DFT results

When TaON (P21/c) is measured, the volume is 10.66 Å³/atom (diffraction). TaON (Pca21) was studied in r²SCAN, where its volume equals 10 Å³ per atom.